Formula; Symmetry; System; expt.; Theory; Mean atomic volume [Å³ per atom]
CSbO₃; R3̄m; -; -; HSE06+D3; 13.2
ScHf₃Ta₂; P6̄2m; -; -; r²SCAN; 21.0
ScAlO3; P21/m; -; ScAlO3 (Pnma): volume = 9.30 Å³/atom (293 K, diffraction); optB88-vdW; 12.2
Hf₂Pt₂Se₇Te; P3m1; at 4 GPa; -; r2SCAN+rVV10; 22.0
Ga₃Al₂N₄P; R3m; under biaxial strain of -1% in the (101̄0) plane; -; HSE; 12.3
SrCaAu₂Ga₂; P3̄m1; -; -; GGA-PBEsol; 22.4
Zr₂Al; I4/mcm; -; -; r²SCAN; 21.0
silicon-III; -; +3% [001] uniaxial strain; unstrained Si (Ia-3): volume = 18.26 Å³/atom (diffraction); MACE-MPA-0 (machine-learned potential); 18.7
Co₄Ga₃Ge; P4/mmm; -; -; r²SCAN; 11.7
Zn₃SeS₂; Cc; -; -; r²SCAN; 20.6
Bi₂Se₂IBr; Pm; +1.6% [001] uniaxial strain; -; MACE-MPA-0+D3(BJ) (machine-learned potential); 33.2
NaGeO₆I; P312; -; -; GGA-PBEsol; 12.7